Pu3Si2 (P4/mbm): calculated and measured properties

Lattice constant a: calculated: DFT-PBEsol 7.319 Å | experiment: 7.483 Å (X-ray diffraction); 7.506 Å (tetragonal)
Lattice constant c: calculated: DFT-PBEsol 4.014 Å | experiment: 4.048 Å (X-ray diffraction); 4.064 Å (tetragonal)
Density: calculated: DFT-PBEsol 12.14 g/cm³ | experiment: 11.33 g/cm³ (tetragonal)